Calculated properties

crystal & space group & system & method & result & measured \\
\hline
HfTaB4 & Immm, no. 71 & - & BEEF-vdW & formation energy per atom -0.85 eV/atom & - \\
CuIn4AlS8 & P-42m & - & DFT-HSE06 & crystallographic density Dx 3.909 g/cm3; avg. NN distance rNN 2.338 Å; a-axis length 5.626 Å; lattice parameter c 10.82 Å; average of the 3 shortest interatomic distances from the S site 2.422 Å & - \\
MgCdSn2O6 & Pm, no. 6 & - & DFT-r2SCAN & average distance between Cd and its 5 nearest neighbours 2.236 Å; average distance between Mg and its 5 nearest neighbours 2.084 Å & - \\
CsYLuF7 & Amm2 & - & DFT-r2SCAN & volume 17.3 Å^3/atom & - \\
PdCu6Ge & P-6m2, no. 187 & - & DFT (LDA) & formation energy per atom -0.07 eV/atom & - \\
hexagonal zinc(II) selenide & - & - & DFT-PBEsol & volume 22.4 Å^3/atom & volume 22.39 Å³/atom (diffraction) \\
GaAl2N3 & P-3m1 & at 8 GPa & mBJ & theoretical minimum direct band gap 5.611 eV & GaAl2N3 (alloy, P63mc): band gap 4.87 eV (film, optical transmittance and reflectance) \\
MgTaRu2 & Fm-3m, no. 225 & - & SG4 & softest optical mode frequency at q = 0 (negative if unstable) 155.3 cm-1 & - \\
Ag3AuAl4 & P4/mmm, no. 123 & - & r2SCAN+SOC & electronic DOS in a window of about ±0.2 eV centered on the Fermi energy 0.240 states/eV per atom & - \\
KTlHfF6 & P312 & - & PET-MAD-S 1.6 (machine-learned potential) & formation energy per atom -3.40 eV/atom & - \\
CsLiZrBr4Cl2 & C2, no. 5 & - & SG4 & average high-frequency dielectric constant 2.966; zero-frequency electronic refractive index (directional average) 1.722 & - \\
Ta2NbN3 & Cm & - & DFT-PBEsol & formation energy per atom -1.33 eV/atom & - \\
AgCu6In & P-6m2, no. 187 & - & DFT-r2SCAN & e-ph resistivity at 300 K (I ∥ ab) 4.978 μΩ-cm; phonon contribution to the c-axis resistivity at 300 K 3.650 μΩ-cm; λ 0.208; electron mean free path (EMFP) at 300 K 24.20 nm & - \\
Zn2Al2Se3Te2 & P-3m1, no. 164 & - & vdW-DF3-opt2 & formation energy per atom -0.49 eV/atom & - \\
Hf4ZrS6Se4 & P3m1 & - & HSE06+D3(BJ) & theoretical E_gap 1.26 eV & - \\
RhCo2Sn & P4/mmm & - & r2SCAN+rVV10 & net magnetic moment μ 0.89 μ_B/atom & - \\